Computed values

MEAM (force field) gives NiPt (space group P2) a volume of 13.1 Å³ per atom.
rVV10 gives CdCl2 (space group R-3m) a volume of 25.3 Å³ per atom. In the lab, it shows a volume of 24.94 Å³/atom (diffraction).
rev-vdW-DF2 gives MgSn2GeO4 (space group Cm) a volume of 15.3 Å³ per atom.
PBE predicts that Ti3MoCo2 (space group Fmm2) has a volume of 14.4 Å³ per atom.
PBEsol predicts that Ca2NBr (space group R-3m) (+2.25% biaxial strain in the (0001) plane) has a volume of 20.4 Å³ per atom.
PET-OMat-S (machine-learned potential) gives CaNi2GaSi (space group I4mm) a volume of 16.2 Å³ per atom.
PBE predicts that NdLaAl2Si2 (space group Imm2) has a volume of 22.4 Å³ per atom.
PET-OMat-S (machine-learned potential) gives Sc5Al2N7 (space group R-3m) a volume of 10.7 Å³ per atom.